Calculated properties

formula, symmetry, case, observed, method, result
V2HfO6, P42/mnm, -, -, r2SCAN+U, net magnetic moment μ 0.22 μB/atom
GdCoSi2, Amm2, -, -, r²SCAN, E_f -0.56 eV/atom
SnIn2CdAg2, Fmm2, -, -, r2SCAN+rVV10, area-weighted mean surface energy from the Wulff construction 0.795 J/m^2; Wulff area fraction of the main facet family 14 %; flatness of the Wulff construction 1; elongation ratio of the Wulff shape 1.01; sphericity of the Wulff shape 0.97; formation energy at a particle size of 5 nm 0.129 eV/atom
Mg2Ca3Ba2, I4/mmm, -, -, r2SCAN+rVV10, E_f -0.03 eV/atom
HfNa2Se3, C2/m, "neutral selenium vacancy, Se-rich growth conditions", -, r2SCAN+rVV10, defect formation energy 4.45 eV
VCr2C2, Cmcm, "(130) surface, no spin", -, r2SCAN+rVV10, surface energy 2.43 J/m^2
cubic perovskite CoSrO3, -, -, saturation moment per atom = 0.5 μB (cubic perovskite), r²SCAN, net magnetic moment μ 0.60 μB/atom
BiSnZnAs (01-12), R3m, -, -, RPBE, surface energy 0.22 J/m^2
Ag2CdSiTeS3, Cm, -, -, HSE, theoretical minimum direct band gap 1.73 eV
BeTaB (11-21), P-6m2, -, -, r²SCAN, workfunction 4.38 eV
chalcopyrite InCuS2 (110), -, -, -, r2SCAN+rVV10, surface energy 0.66 J/m^2
BaCsI3, Cmcm, -, -, r2SCAN+rVV10, shear modulus G 5 GPa; Young's modulus 13 GPa
SnTi2O6, P42/mnm, -, -, r2SCAN+rVV10, crystal density 5.26 g/cc; ΔE vs. competing phases 35 meV/atom; cohesive energy 6.25 eV/atom
Ti2TcOs, Fm-3m, (111) surface, -, r2SCAN+rVV10, workfunction 3.92 eV
Gd2RhSi3, P6/mmm, -, -, r²SCAN, elongation ratio of the Wulff shape 1; flatness of the Wulff construction 1.11; area-weighted mean surface energy from the Wulff construction 1.36 J/m^2; formation energy at a particle size of 5 nm -0.741 eV/atom; sphericity of the Wulff shape 0.92
VScO4, Cmcm, -, "VScO4 (I41/amd): volume = 11.79 Å³/atom (296 K, diffraction)", r2SCAN+U, volume per atom 13.0 Å^3/atom